First-principles data

L12 Pt3Al by the RPA on formation and cohesion (on PBEsol's orbitals) -> E_f (RPA) -0.74 eV per atom; vs experiment: Pt3Al (P4/mbm): formation enthalpy -280 kJ/mol (quoted from the de Boer 1988 and Pretorius 1991 compilations)
LaPtSb (F-43m) by the RPA on formation and cohesion (on PBEsol's orbitals) -> E_f (RPA) -1.22 eV per atom
CeN (Fm-3m) by the RPA on formation and cohesion (on PBE's orbitals) -> E_f (RPA) -1.65 eV per atom; vs experiment: formation enthalpy -78.2 kcal/mol, or -1.7 eV/atom (298 K)
half-Heusler LiZnN by the RPA on formation and cohesion (on PBE's orbitals) -> E_f (RPA) -0.37 eV per atom, E_coh (RPA) 2.82 eV per atom; vs experiment: formation enthalpy -137 kJ/mol (powder, high-temperature oxide melt drop solution calorimetry)
LaRh2Si2 (I4/mmm) by the RPA on formation and cohesion (on PBEsol's orbitals) -> E_f (RPA) -1.05 eV per atom
LaPd2Al3 (P6/mmm) by the RPA on formation and cohesion (on PBEsol's orbitals) -> E_f (RPA) -0.87 eV per atom
Ti4N5 (C2/m) by the RPA on formation and cohesion (on PBEsol's orbitals) (remark: from hcp Ti) -> E_f (RPA) -1.50 eV per atom
cubic Cu3N by the RPA on formation and cohesion (on PBEsol's orbitals) -> E_f (RPA) 0.28 eV per atom, E_coh (RPA) 3.34 eV per atom; vs experiment: formation enthalpy 0.193 eV/atom (298 K)
CsN5 (I4cm) by the RPA on formation and cohesion (on r2SCAN's orbitals) -> E_f (RPA) 0.12 eV per atom
Cs2PoCl6 (Fm-3m) by the RPA on formation and cohesion (on PBEsol's orbitals) -> E_f (RPA) -1.55 eV per atom, E_coh (RPA) 2.64 eV per atom
BaTl (I4/mmm) by the RPA on formation and cohesion (on PBEsol's orbitals) -> E_f (RPA) -0.45 eV per atom, E_coh (RPA) 2.40 eV per atom
MgZrIn2 (I4/mmm) by the RPA on formation and cohesion (on PBEsol's orbitals) (remark: from hcp Zr and fcc In) -> E_f (RPA) -0.25 eV per atom
zinc blende PdH by the RPA on formation and cohesion (on PBE's orbitals) -> E_f (RPA) -0.01 eV per atom, E_coh (RPA) 2.96 eV per atom; vs experiment: PdH (Fm-3m): cohesive energy 3.29 eV per atom
CsSrCl3 (Cmcm) by the RPA on formation and cohesion (on PBEsol's orbitals) -> E_f (RPA) -2.60 eV per atom, E_coh (RPA) 3.66 eV per atom
Ti2NiP2 (Pmn21) by the RPA on formation and cohesion (on PBEsol's orbitals) (remark: from hcp Ti) -> E_f (RPA) -1.08 eV per atom
Be2NbN3 (Cc) by the RPA on formation and cohesion (on PBEsol's orbitals) -> E_f (RPA) -0.97 eV per atom
YPb (Cmcm) by the RPA on formation and cohesion (on PBEsol's orbitals) -> E_f (RPA) -0.64 eV per atom, E_coh (RPA) 4.06 eV per atom
TiTc2 (I4/mmm) by the RPA on formation and cohesion (on PBEsol's orbitals) (remark: from hcp Ti) -> E_f (RPA) -0.33 eV per atom
orthorhombic MgSiN2 by the RPA on formation and cohesion (on PBEsol's orbitals) -> E_f (RPA) -1.28 eV per atom, E_coh (RPA) 5.11 eV per atom
TiNbN2 (R3m) by the RPA on formation and cohesion (on PBE's orbitals) -> E_f (RPA) -1.41 eV per atom, E_coh (RPA) 6.62 eV per atom
Mg3TeO6 (R-3) by the RPA on formation and cohesion (on PBEsol's orbitals) -> E_f (RPA) -2.36 eV per atom, E_coh (RPA) 4.43 eV per atom
IF7 (Aea2) by the RPA on formation and cohesion (on PBEsol's orbitals) -> E_f (RPA) -1.19 eV per atom, E_coh (RPA) 1.84 eV per atom
Li6GaSi (Cm) by the RPA on formation and cohesion (on PBEsol's orbitals) -> E_f (RPA) -0.24 eV per atom, E_coh (RPA) 2.22 eV per atom
orthorhombic perovskite SrSnO3 (Pnma) by the RPA on formation and cohesion (on PBEsol's orbitals) (remark: from white Sn) -> E_f (RPA) -2.48 eV per atom